DFT results

Crystal & Symmetry & Case & expt. & Method & Cell volume per atom [Å^3/atom] \\
\hline
Cu2ZnSnSe4 & P-42m & - & Cu2ZnSnSe4 (I-42m): volume = 22.93 Å³/atom (diffraction) & DFT-r2SCAN & 23 \\
cubic lutetium disilicate (Lu$_2$Si$_2$O$_7$) & Fd$\bar{3}$m & - & Lu2Si2O7 (C2/m): volume = 12.51 Å³/atom (293 K, diffraction) & r2SCAN+rVV10 & 10 \\
rhombohedral La$_6$TeS$_{12}$ & R$\bar{3}$ & - & - & DFT-HSE06 & 27 \\
orthorhombic bismuth metasilicate & Cmc2$_1$ & -0.5% biaxial strain in the (100) plane & - & DFT-r2SCAN & 14 \\
Cu2InGaTe4 & I-4 & - & - & DFT-HSE06 & 29 \\
trigonal MgCsSbBr$_6$ & P312 & at 3 GPa & - & DFT-HSE06 & 33 \\
MgZn2Se3 & I-4m2 & - & - & DFT-r2SCAN & 24 \\
tetragonal HfInPd$_2$ & P4/mmm & - & - & r2SCAN-L & 18 \\
tetragonal YZn$_2$Si$_2$ & P4/mmm & - & - & DFT-HSE06 & 18 \\
cubic aluminium nitride (AlN) & Fm$\bar{3}$m & at 15 GPa & AlN (P63mc) at ambient pressure: volume = 10.43 Å³/atom (diffraction) & MEAM (force field) & 8 \\
Hg2Zn3Se4Te & R3m & -0.5% biaxial strain in the (0001) plane & - & Hartree-Fock & 29 \\
orthorhombic Ni$_2$LaCaSi$_4$ & Amm2 & - & - & r2SCAN+rVV10 & 17 \\
tetragonal PdPtCo$_2$Si$_2$ & P4mm & +0.75% uniaxial strain along [110] & - & DFT-HSE06 & 12 \\
In3GaP3As & R3m & - & - & GFN1-xTB (tight binding) & 26 \\
Ba4Zn & I4/m & - & - & PET-OMAD-S (machine-learned potential) & 47 \\
orthorhombic Co$_3$MoCr$_2$Ta$_6$ & Immm & - & - & SevenNet-l3i5 (machine-learned potential) & 15 \\